As measured, unstrained EuAl2Si2 (P-3m1) has a saturation moment per atom of 1.4 μB (single crystal, in a saturating field, 2 K, SQUID magnetisation). Calculations on EuAl2Si2 (P-3m1) (+0.5% uniaxial strain along [0001]) with WC yield a magnetic moment per atom of 1.37 μ_B/atom.